Calculated properties

SCAN run on In5GaP6 [#156], uniaxial strain ε = +0.75% along [0001] finished: theoretical band gap = 0.81 eV
HSEsol run on Lu2Ge2O5 [#164] finished: theoretical band gap = 1.46 eV
GGA-PBEsol run on Ru4Ir3 [#156], uniaxial strain ε = +1.5% along [11-20] finished: theoretical band gap = 0.00 eV
r²SCAN run on chalcopyrite AgAlSe2 [I-42d], on the lattice of AgGaSe2 finished: theoretical band gap = 1.74 eV [measured: unstrained AgAlSe2 (I-42d): band gap 2.7 eV (powder, diffuse reflectance)]
r2SCANh run on zinc-blende mercury selenide, (111)-plane biaxial strain: +2.4%, cell clamped out of plane finished: theoretical band gap = 0.23 eV [measured: unstrained HgSe (F-43m): band gap 0.0 eV (zero-gap material)]
B3LYP run on ordered Al0.5Ga0.5N [#166] finished: theoretical band gap = 4.03 eV
r²SCAN run on Ta5Nb [P2/m], +1% biaxial strain in the (001) plane finished: theoretical band gap = 0.00 eV
HSE run on cubic perovskite strontium titanate, uniaxial strain ε = +2.4% along [110] finished: theoretical band gap = 3.21 eV [measured: unstrained SrTiO3 (cubic perovskite, Pm-3m): band gap 3.25 eV]